When WPt5 (P-62m) (uniaxial [1-100] strain of +2%) is calculated with EAM (force field), the volume per atom is 15.8 Å^3/atom. When Ba2Au (P-3m1) is calculated with DFT (r2SCAN), the volume per atom is 50.5 Å^3/atom. We ran CHGNet 0.3.0 (machine-learned potential) on chromium(III) fluoride (R-3c) and found that its volume per atom is 12.6 Å^3/atom. When VFe3 (Pm-3m) is calculated with SevenNet-0 (machine-learned potential), the volume per atom is 11.1 Å^3/atom. We ran DFT (r2SCAN) on Ba2SrCaS4 (P2/m) and found that its volume per atom is 29.1 Å^3/atom. Measurements on unstrained SnS (Pnma) find a volume of 24.31 Å³/atom (diffraction). When α-tin monosulfide (Pnma) (+1.2% equibiaxial strain in (010)) is calculated with DFT (r2SCAN), the volume per atom is 26.0 Å^3/atom. When Ga2Al2N3P (P3m1) (5 GPa) is calculated with DFT (PBEsol), the volume per atom is 12.4 Å^3/atom. We ran hybrid DFT (HSE06) on Ta2Si (P-3m1) (-3% biaxial strain in the (10-10) plane) and found that its volume per atom is 17.2 Å^3/atom. We ran PET-OMAD-S (machine-learned potential) on BaAs3 (C2/m) and found that its volume per atom is 26.8 Å^3/atom. When ScAuO3 (Cmmm) is calculated with DFT (r2SCAN), the volume per atom is 12.9 Å^3/atom. We ran hybrid DFT (HSE06) on Mg2ScSn (P4/mmm) (+2.4% biaxial strain in the (001) plane) and found that its volume per atom is 22.4 Å^3/atom. When Co2Al2Si (P-3m1) is calculated with DFT-LDA, the volume per atom is 12.4 Å^3/atom.